First-principles data

Q: What does PET-OMAD-S (machine-learned potential) give for Ni2TlS2 (I4/mmm, no. 139)?
A: The C44 is 9.96 GPa, the Voigt-Reuss-Hill Poisson ratio ν_VRH is 0.395, the speed of sound (longitudinal, polycrystalline) is 3.131 km s⁻¹, the shear sound speed (polycrystalline) is 1.306 km s⁻¹ and the Debye temperature (elastic) is 170.0 K.
In the lab, Ni2TlS2 (I4/mmm) shows a Debye temperature of 197 K (ThCr2Si2-type tetragonal, single crystal, calorimetric, specific heat at 1 T).

Q: What does RPBE give for B2 NiAl (Pm-3m)?
A: The C44 is 117.0 GPa, the Voigt-Reuss-Hill Poisson ratio ν_VRH is 0.301, the speed of sound (longitudinal, polycrystalline) is 6.533 km s⁻¹, the shear sound speed (polycrystalline) is 3.486 km s⁻¹ and the Debye temperature (elastic) is 501.3 K.
When it is measured, the C44 is 116.8 GPa (single crystal) and the Poisson's ratio is 0.313 (298 K).

Task: estimate the PET-OMAD-S (machine-learned potential) result for CaCN2 (R-3m).
Answer: C44 3.35 GPa and Voigt-Reuss-Hill Poisson ratio ν_VRH 0.397

Task: estimate the PET-OMAD-S (machine-learned potential) result for CaZn2As2 (P-3m1, no. 164).
Answer: C44 26.88 GPa, Voigt-Reuss-Hill Poisson ratio ν_VRH 0.262, speed of sound (longitudinal, polycrystalline) 4.577 km s⁻¹, shear sound speed (polycrystalline) 2.600 km s⁻¹ and Debye temperature (elastic) 315.2 K

Task: estimate the PET-OMAD-S (machine-learned potential) result for NaInO2 (R-3m, no. 166).
Answer: C44 42.20 GPa, Voigt-Reuss-Hill Poisson ratio ν_VRH 0.247, speed of sound (longitudinal, polycrystalline) 5.475 km s⁻¹, shear sound speed (polycrystalline) 3.174 km s⁻¹ and Debye temperature (elastic) 452.2 K

Task: estimate the MACE-MPA-0 (machine-learned potential) result for TaNbCN (P3m1, no. 156).
Answer: C44 119.9 GPa, Voigt-Reuss-Hill Poisson ratio ν_VRH 0.315, speed of sound (longitudinal, polycrystalline) 6.804 km s⁻¹, shear sound speed (polycrystalline) 3.534 km s⁻¹ and Debye temperature (elastic) 526.6 K

Task: estimate the PBEsol result for ZnTe (F-43m) (at 0.5 GPa).
Answer: C44 32.50 GPa, Voigt-Reuss-Hill Poisson ratio ν_VRH 0.306, speed of sound (longitudinal, polycrystalline) 3.865 km s⁻¹, shear sound speed (polycrystalline) 2.044 km s⁻¹ and Debye temperature (elastic) 224.9 K
Experimentally, ZnTe (F-43m) at ambient pressure has a C44 of 31.3 GPa (298 K), a Poisson's ratio of 0.3 (isotropic average of measured elastic constants) and a longitudinal speed of sound of 3.8 km/s (298 K). Experimentally, ZnTe (zincblende, F-43m) at ambient pressure has a Debye temperature of 223 K (from elastic constants, low-temperature limit).

Q: What does PBEsol give for fcc Li?
A: The C44 is 11.65 GPa and the Voigt-Reuss-Hill Poisson ratio ν_VRH is 0.319.
Experiment gives Li (bcc, Im-3m) a Poisson's ratio of 0.36 (298 K).

Q: What does PBEsol give for B1 ScS?
A: The C44 is 35.71 GPa, the Voigt-Reuss-Hill Poisson ratio ν_VRH is 0.271, the speed of sound (longitudinal, polycrystalline) is 7.140 km s⁻¹, the shear sound speed (polycrystalline) is 4.001 km s⁻¹ and the Debye temperature (elastic) is 514.7 K.

Task: estimate the MACE-MPA-0 (machine-learned potential) result for Ru2GeTa (P4/mmm, no. 123) (remark: doubtful: the cell is unstable against strain in DFT).
Answer: C44 101.1 GPa, Voigt-Reuss-Hill Poisson ratio ν_VRH 0.366, speed of sound (longitudinal, polycrystalline) 5.224 km s⁻¹, shear sound speed (polycrystalline) 2.400 km s⁻¹ and Debye temperature (elastic) 327.6 K

Q: What does PBEsol give for HgZnTe2 (R3m, no. 160)?
A: The C44 is 16.02 GPa, the Voigt-Reuss-Hill Poisson ratio ν_VRH is 0.327, the speed of sound (longitudinal, polycrystalline) is 3.142 km s⁻¹, the shear sound speed (polycrystalline) is 1.593 km s⁻¹ and the Debye temperature (elastic) is 168.9 K.

Task: estimate the PBEsol result for TiCuIrAl (F-43m, no. 216).
Answer: C44 108.8 GPa and Voigt-Reuss-Hill Poisson ratio ν_VRH 0.363

Q: What does PET-OMAD-S (machine-learned potential) give for smithsonite (ZnCO3) (R-3c)?
A: The C44 is 43.00 GPa, the Voigt-Reuss-Hill Poisson ratio ν_VRH is 0.301, the speed of sound (longitudinal, polycrystalline) is 6.765 km s⁻¹, the shear sound speed (polycrystalline) is 3.608 km s⁻¹ and the Debye temperature (elastic) is 569.9 K.

Q: What does PBE give for half-Heusler HfNiSi?
A: The C44 is 88.01 GPa, the Voigt-Reuss-Hill Poisson ratio ν_VRH is 0.264, the speed of sound (longitudinal, polycrystalline) is 5.474 km s⁻¹, the shear sound speed (polycrystalline) is 3.102 km s⁻¹ and the Debye temperature (elastic) is 405.8 K.

Q: What does PBEsol give for half-Heusler ZrCoSb?
A: The C44 is 72.37 GPa, the Voigt-Reuss-Hill Poisson ratio ν_VRH is 0.262, the speed of sound (longitudinal, polycrystalline) is 5.641 km s⁻¹, the shear sound speed (polycrystalline) is 3.205 km s⁻¹ and the Debye temperature (elastic) is 403.2 K.
Measurements on it find a longitudinal speed of sound of 5.54 km/s (give or take 0.39, at room temperature, by ultrasonic pulse-echo, on a polycrystal), a transverse speed of sound of 3.123 km/s (polycrystal, 96% dense, ultrasonic pulse-echo) and a Debye temperature of 392 K (polycrystal, from elastic constants, from speeds of sound).

Q: What does PET-OMAD-S (machine-learned potential) give for Mg3Bi2 (P-3m1, no. 164) (at the lattice parameters of Mg3Sb2)?
A: The C44 is 23.65 GPa, the Voigt-Reuss-Hill Poisson ratio ν_VRH is 0.332, the speed of sound (longitudinal, polycrystalline) is 3.550 km s⁻¹, the shear sound speed (polycrystalline) is 1.780 km s⁻¹ and the Debye temperature (elastic) is 201.4 K.
In experiments on unstrained Mg3Bi2 (P-3m1), the longitudinal speed of sound is 3.12 km/s (polycrystal, resonant ultrasound spectroscopy), the transverse speed of sound is 1.52 km/s and the Debye temperature is 175 K (single crystal, calorimetric, T^3 term of low-temperature heat capacity).

Task: estimate the PET-OMAD-S (machine-learned potential) result for NaBi (P4/mmm, no. 123).
Answer: C44 11.39 GPa, Voigt-Reuss-Hill Poisson ratio ν_VRH 0.285, speed of sound (longitudinal, polycrystalline) 2.691 km s⁻¹, shear sound speed (polycrystalline) 1.475 km s⁻¹ and Debye temperature (elastic) 161.7 K
In the lab, it shows a Debye temperature of 140 K (tetragonal, calorimetric, low-temperature heat capacity).

Task: estimate the LDA result for fcc Au.
Answer: C44 39.62 GPa, Drude plasma energy ħω_p averaged over directions 8.985 eV, mean ρ0 × λ over crystal directions 8.309 10⁻¹⁶ Ω m², Voigt-Reuss-Hill Poisson ratio ν_VRH 0.434, speed of sound (longitudinal, polycrystalline) 3.433 km s⁻¹ and shear sound speed (polycrystalline) 1.171 km s⁻¹
In experiments on Au (Fm-3m), the C44 is 42 GPa (fcc, 298 K), the plasma energy is 8.7 eV, the Poisson's ratio is 0.43, the longitudinal speed of sound is 3.24 km/s (approximate) and the transverse speed of sound is 1.18 km/s.

Task: estimate the PET-OMat-S (machine-learned potential) result for RuNiSi2 (P4/mmm, no. 123).
Answer: C44 71.73 GPa, Voigt-Reuss-Hill Poisson ratio ν_VRH 0.357, speed of sound (longitudinal, polycrystalline) 6.300 km s⁻¹, shear sound speed (polycrystalline) 2.971 km s⁻¹ and Debye temperature (elastic) 434.6 K

Task: estimate the PET-OMat-S (machine-learned potential) result for CoNiSn2 (P4/mmm, no. 123).
Answer: C44 6.18 GPa, Voigt-Reuss-Hill Poisson ratio ν_VRH 0.463, speed of sound (longitudinal, polycrystalline) 3.536 km s⁻¹, shear sound speed (polycrystalline) 0.933 km s⁻¹ and Debye temperature (elastic) 125.9 K

Task: estimate the PET-OMAD-S (machine-learned potential) result for Ru2IrNi (P-6m2, no. 187).
Answer: C44 114.7 GPa, Voigt-Reuss-Hill Poisson ratio ν_VRH 0.292, speed of sound (longitudinal, polycrystalline) 5.846 km s⁻¹, shear sound speed (polycrystalline) 3.170 km s⁻¹ and Debye temperature (elastic) 448.8 K

Q: What does PBEsol give for zinc-blende GaAs (F-43m)?
A: The C44 is 54.72 GPa, the Voigt-Reuss-Hill Poisson ratio ν_VRH is 0.245, the Vickers hardness (empirical model) is 6.485 GPa, the speed of sound (longitudinal, polycrystalline) is 4.904 km s⁻¹, the shear sound speed (polycrystalline) is 2.850 km s⁻¹ and the Debye temperature (elastic) is 332.4 K.
Experimentally, it has a C44 of 59.44 GPa (single crystal, 300 K), a Poisson's ratio of 0.24, a nanoindentation hardness of 8.4 GPa, a longitudinal speed of sound of 5.24 km/s, a transverse speed of sound of 3.35 km/s (single crystal, 300 K, piezoelectrically active shear mode) and a Debye temperature of 360 K (300 K).

Task: estimate the EAM (force field) result for NiAgCu2 (I4/mmm, no. 139).
Answer: C44 44.69 GPa, Voigt-Reuss-Hill Poisson ratio ν_VRH 0.414, speed of sound (longitudinal, polycrystalline) 3.924 km s⁻¹, shear sound speed (polycrystalline) 1.502 km s⁻¹ and Debye temperature (elastic) 213.9 K

Q: What does PET-OMAD-S (machine-learned potential) give for hexagonal NbB2 (P = 8 GPa)?
A: The C44 is 243.1 GPa, the Voigt-Reuss-Hill Poisson ratio ν_VRH is 0.183, the speed of sound (longitudinal, polycrystalline) is 8.679 km s⁻¹, the shear sound speed (polycrystalline) is 5.407 km s⁻¹ and the Debye temperature (elastic) is 858.3 K.
When NbB2 (P6/mmm) at ambient pressure is measured, the Debye temperature is 846 K (polycrystal, calorimetric, low-temperature specific heat).

Task: estimate the vdW-DF2 result for L12 ZrIr3 (Pm-3m).
Answer: C44 162.2 GPa, Voigt-Reuss-Hill Poisson ratio ν_VRH 0.262, speed of sound (longitudinal, polycrystalline) 4.864 km s⁻¹, shear sound speed (polycrystalline) 2.763 km s⁻¹ and Debye temperature (elastic) 356.1 K

Task: estimate the PET-OMAD-S (machine-learned potential) result for SrZn2N2 (P-3m1, no. 164).
Answer: C44 86.54 GPa, Voigt-Reuss-Hill Poisson ratio ν_VRH 0.222, speed of sound (longitudinal, polycrystalline) 6.083 km s⁻¹, shear sound speed (polycrystalline) 3.638 km s⁻¹ and Debye temperature (elastic) 507.6 K

Task: estimate the MACE-MPA-0 (machine-learned potential) result for NbMoCo6 (P-6m2, no. 187).
Answer: C44 88.40 GPa, Voigt-Reuss-Hill Poisson ratio ν_VRH 0.301, speed of sound (longitudinal, polycrystalline) 6.299 km s⁻¹, shear sound speed (polycrystalline) 3.364 km s⁻¹ and Debye temperature (elastic) 490.3 K

Task: estimate the PBEsol result for AgInS2 (R-3m).
Answer: C44 -4.34 GPa

Task: estimate the PET-OMat-S (machine-learned potential) result for RuCoSi2 (P4/mmm, no. 123).
Answer: C44 87.88 GPa, Voigt-Reuss-Hill Poisson ratio ν_VRH 0.319, speed of sound (longitudinal, polycrystalline) 6.729 km s⁻¹, shear sound speed (polycrystalline) 3.471 km s⁻¹ and Debye temperature (elastic) 508.8 K

Q: What does PET-OMAD-S (machine-learned potential) give for InSc2N3 (P3m1, no. 156)?
A: The C44 is 37.39 GPa, the Voigt-Reuss-Hill Poisson ratio ν_VRH is 0.351, the speed of sound (longitudinal, polycrystalline) is 6.533 km s⁻¹, the shear sound speed (polycrystalline) is 3.127 km s⁻¹ and the Debye temperature (elastic) is 428.4 K.

Q: What does PET-MAD-S 1.6 (machine-learned potential) give for Nb4Al2CN (P-3m1, no. 164)?
A: The C44 is 138.3 GPa, the Voigt-Reuss-Hill Poisson ratio ν_VRH is 0.239, the speed of sound (longitudinal, polycrystalline) is 7.090 km s⁻¹, the shear sound speed (polycrystalline) is 4.152 km s⁻¹ and the Debye temperature (elastic) is 564.9 K.

Task: estimate the PBEsol result for CsCl-type ScRu.
Answer: C44 47.91 GPa, Voigt-Reuss-Hill Poisson ratio ν_VRH 0.337, speed of sound (longitudinal, polycrystalline) 5.535 km s⁻¹, shear sound speed (polycrystalline) 2.745 km s⁻¹ and Debye temperature (elastic) 364.7 K